## monoclinic Ac5 O12 Pt2 [C2/m, #12]
hybrid DFT (HSE06) results
calculated bandgap: 0.45 eV

## orthorhombic Al1 C1 N1 Si1 [Pmc2₁, #26]
DD-r²SCANH results
calculated bandgap: 4.36 eV

## cubic O1 S3 Zn4 [P-43m, #215]
hybrid DFT (HSE06) results
calculated bandgap: 2.29 eV

## tetragonal Be4 S1 Te3 [P-4m2, #115]
hybrid DFT (HSE06) results
calculated bandgap: 2.46 eV

## tetragonal Al1 B1 Cu2 S4 [I-4, #82]
an optimally tuned hybrid with spin-orbit coupling results
calculated bandgap: 3.26 eV

## tetragonal Ga1 Hf4 Si1 [P4/mcc, #124]
DFT (r2SCAN) results
calculated bandgap: 0.00 eV

## tetragonal Ag1 As2 Ga3 Se2 [P-4m2, #115]
hybrid DFT (HSE06) results
calculated bandgap: 0.94 eV

## tetragonal Ga2 Se2 Te1 [I4₁md, #109]
an optimally tuned hybrid with spin-orbit coupling results
calculated bandgap: 2.82 eV

## hexagonal Br1 H1 S1 Sr1 [P6₃mc, #186]
an optimally tuned hybrid with spin-orbit coupling results
calculated bandgap: 6.90 eV

## tetragonal Ba1 F4 O1 Rb4 [I4/m, #87]
DFT (r2SCAN) results
calculated bandgap: 0.62 eV

## orthorhombic Mg3 N4 W1 [Pmn2₁, #31]
DD-RSH-CAM with spin-orbit coupling results
calculated bandgap: 5.57 eV

## monoclinic Cl9 K2 Ta3 [C2/m, #12]
DFT (r2SCAN) results
calculated bandgap: 1.49 eV

## Ruddlesden–Popper Sr₄Ti₃O₁₀
G0W0 with spin-orbit coupling results
calculated bandgap: 3.71 eV
expt.: Sr4Ti3O10 (I4/mmm): band gap 3.39 eV (film, 49.3 nm, in the basal plane, ellipsometry and reflectivity)

## Fe2TiAl [Fm-3m]
DFT (r2SCAN) results
calculated bandgap: 0.00 eV

## Sm2Ti2O7 [Fd-3m]
DFT (r2SCAN) results
remark: 4f levels left out
calculated bandgap: 3.29 eV
expt.: band gap 3.5 eV

## rhombohedral B2 O6 Sr1 Zr1 [R-3, #148]
DFT (r2SCAN) results
calculated bandgap: 5.26 eV

## cubic Hf1 Mo2 [Fd-3m, #227]
DFT (r2SCAN) results
calculated bandgap: 0.00 eV
expt.: Hf1 Mo2 (hP24 (Ni2Mn type), P63/mmc): band gap 0 eV (a metal, no gap)

## orthorhombic Cu1 F5 Zn2 [Cmcm, #63]
r²SCAN0 results
calculated bandgap: 3.22 eV

## CuPt-ordered GaAlAs2 [R3m]
r²SCAN+rVV10 results
calculated bandgap: 1.37 eV

## orthorhombic Ag2 K1 Sb1 Se4 [Ama2, #40]
hybrid DFT (HSE06) results
calculated bandgap: 0.48 eV

## orthorhombic Ca3 Ir1 Si3 [Imm2, #44]
DFT (r2SCAN) results
calculated bandgap: 0.00 eV

## tetragonal In1 Mo4 O6 [P4/mbm, #127]
DFT (r2SCAN) results
calculated bandgap: 0.00 eV

## rhombohedral I12 Rh1 Tb7 [R-3, #148]
hybrid DFT (HSE06) results
remark: 4f levels left out
calculated bandgap: 0.68 eV

## monoclinic Al4 As4 Cd1 S1 [Cm, #8]
DFT (r2SCAN) results
calculated bandgap: 2.07 eV